Computed values

Experiment gives Ca3Al2O6 (Pm-3m) at ambient pressure a volume of 13.43 Å³/atom (diffraction). When C3A in I4/mmm, No. 139 (pressurized to 6 GPa) is calculated with r2SCAN, the average volume per atom is 11.1 Å^3/atom.

When InGaAl2Sb4 in Amm2 is calculated with HLE17 (remark: doubtful: the gap is so narrow that the bands may be inverted), the harmonic mean of the directional hole effective masses is 0.084 m_0.

We ran SCAN on AlB₂PAs₂ in Imm2, No. 44 and found that its electron effective mass m* is 0.36 m_0.

We ran PET-MAD-S 1.6 (machine-learned potential) on FrBe₂BO₃F₂ in R32, No. 155 and found that its average volume per atom is 14.2 Å^3/atom.

We ran PBEsol on Ti3WIr2 in P4/mmm and found that its average volume per atom is 14.9 Å^3/atom.

We ran mBJ on Be₂Cd₂SeTe₃ in Fmm2, No. 42 and found that its harmonic mean of the directional hole effective masses is 0.369 m_0.

We ran BLYP on Al₅PAs₃Sb in Imm2, No. 44 (remark: doubtful) and found that its harmonic mean of the directional hole effective masses is 0.241 m_0.

We ran HSE06 on BaPb₂F₆ in Immm, No. 71 (pressurized to 10 GPa) and found that its calculated Eg^dir is 6.208 eV.